Calculated properties

LaVAl₂ (Cmcm, #63) / r²SCAN / net spin moment 0.99 Bohr magnetons per atom
K₂TlGaO₄ (I4̄, #82) / r²SCAN / E_f -1.56 eV/atom
WZ AlAs / r²SCAN / E_f -0.62 eV/atom; vs lab value: AlAs (F-43m): formation enthalpy = -0.61 eV/atom (298 K, thermochemical tables)
Mn₂FeSn (P4/mmm, #123) / r²SCAN / average volume per atom 15.3 Å3/atom
Pd₆Sn₂Ge (Pnma, #62) / r²SCAN / weight gain in the first step of sulfur uptake 13.5 %
CdPo(213̄0) surface (P6₃mc, #186) / GGA-PBEsol / specific surface energy 0.19 J m⁻²
MgCN₂ (C2/m, #12) / r2SCAN+rVV10 / average volume per atom 11.4 Å3/atom
YHfRuO₆ (P3̄1c, #163) / GGA-PBEsol / average volume per atom 12.7 Å3/atom
GaNbWO₆ (P4̄2₁m, #113) / r²SCAN / density ρ 7.49 g/cm3 / ΔE vs. competing phases 41 meV/atom / cohesive energy Ec 6.18 eV/atom
BaZnPtTe₃ (Pnma, #62) / r²SCAN / density ρ 6.89 g/cm3 / ΔE vs. competing phases 108 meV/atom / cohesive energy Ec 3.61 eV/atom
Ni₄FeO₅ (I4/m, #87) / r2SCAN+U / compression modulus 205 GPa
MnFe₅ (P6₃mc, #186) / r2SCAN, harmonic / lowest Γ-point optical phonon frequency (r2SCAN, negative if imaginary) 106 cm-1 / largest vibrational wavenumber at the Brillouin-zone centre (r2SCAN, LO shift omitted) 422 cm-1 / lowest wavenumber of the cell-doubling phonons calculated with r2SCAN (negative if imaginary) 55 cm-1 / largest imaginary phonon frequency (r2SCAN, given as negative, 0 if none) 0 cm-1 / max. phonon freq. (r2SCAN) 422 cm-1 / average phonon frequency (r2SCAN) 207 cm-1
Nb2WCoB3 (Cmcm), (113) surface / r²SCAN / electron work function 4.59 eV
Mg₃Rh₂Sb₄ (P1, #1) / r2SCAN+rVV10 / net spin moment 0.00 Bohr magnetons per atom
In2WN4 (R-3) / r²SCAN / E_f -0.20 eV/atom
double perovskite Ca₂FeOsO₆ / r2SCAN+U / volume magnetization μ0M 0.20 T / energy gain of the FM state over the most stable alternative spin configuration 9 meV per magnetic atom